First-principles data

rhombohedral LuKS2 in R-3m, #166
functional: DFT (r2SCAN)
static dielectric constant: 10.9

orthorhombic V2O5 in Pbcm, #57
functional: r2SCAN+rVV10
static dielectric constant: 88.1
observed: V2O5 (Pmmn): static permittivity 13.8

rhombohedral TlRb3F6 in R-3, #148
functional: DFT (r2SCAN)
static dielectric constant: 7.2

rhombohedral TiHgO3 in R3c, #161
functional: r2SCAN+D4
static dielectric constant: 78.3

monoclinic MoW2Cs6O12 in C2/m, #12
functional: DFT (r2SCAN)
static dielectric constant: 6.5

tetragonal LaVO4 in I41/amd
functional: DFT (r2SCAN)
static dielectric constant: 12.0

monoclinic WHgO4 in C2/c, #15
functional: r2SCAN+D4
static dielectric constant: 12.3

orthorhombic Ni3Tl2S4 in Fmmm, #69
functional: DFT (r2SCAN)
static dielectric constant: 26.2

rhombohedral InBiTe3 in R3m, #160
functional: r2SCAN+rVV10
static dielectric constant: 23.6

orthorhombic SrCl2O4 in Ccce, #68
functional: r2SCAN+rVV10
static dielectric constant: 5.3

CoAsS in Pca21
functional: DFT (r2SCAN)
static dielectric constant: 22.6

tetragonal ZnSrPF in P4/nmm, #129
functional: DFT (r2SCAN)
static dielectric constant: 15.1

orthorhombic MgTlCl3 in Pnma, #62
functional: r2SCAN+rVV10
static dielectric constant: 16.0

orthorhombic Cs2TeS2 in Cmc21, #36
functional: r2SCAN+rVV10
static dielectric constant: 8.1

hexagonal TlCsSe in P63mc, #186
functional: DFT (r2SCAN)
static dielectric constant: 9.7

tetragonal In2BeSe4 in I-42m, #121
functional: DFT (r2SCAN)
static dielectric constant: 10.2

monoclinic TaO3CN in P21, #4
functional: r2SCAN+rVV10
static dielectric constant: 15.1

orthorhombic NiK2Se2 in Immm, #71
functional: r2SCAN+rVV10
static dielectric constant: 8.7

monoclinic GaTe
functional: r2SCAN+rVV10
static dielectric constant: 10.7
observed: static permittivity 10.6 (in the basal plane)

SrLa2Ti3O10 in Cmcm
functional: DFT (r2SCAN)
static dielectric constant: 59.3

B2O3 in C2
functional: r2SCAN+rVV10
static dielectric constant: 2.9
observed: B2O3 (amorphous): static permittivity 3.2 (trace sodium oxide impurity)

Y2CS in R-3m
functional: DFT (r2SCAN)
static dielectric constant: 57.7

wolframite-type TaScO4
functional: DFT (r2SCAN)
static dielectric constant: 22.2

PbTeO3 in P21/c
functional: r2SCAN+rVV10
static dielectric constant: 31.2

trigonal Be2RbF5 in P31m, #157
functional: DFT (r2SCAN)
static dielectric constant: 5.1

Na2PtS2 in Cmc21
functional: r2SCAN+rVV10
static dielectric constant: 10.0

ilmenite-type ZnSiO3 in R-3
functional: r2SCAN+rVV10
static dielectric constant: 12.1

trigonal Pd2RbSe3 in P-3m1, #164
functional: r2SCAN+rVV10
static dielectric constant: 12.9

B3 AlSb
functional: r2SCAN+rVV10
static dielectric constant: 11.4
observed: static permittivity 12.04

monoclinic LuSeO3F in P21/m, #11
functional: hybrid DFT (HSE06)
static dielectric constant: 7.4

hexagonal ZnCaPCl in P63mc, #186
functional: r2SCAN+rVV10
static dielectric constant: 10.4

CIPS (CuInP2S6) in Cc
functional: r2SCAN+rVV10
static dielectric constant: 9.8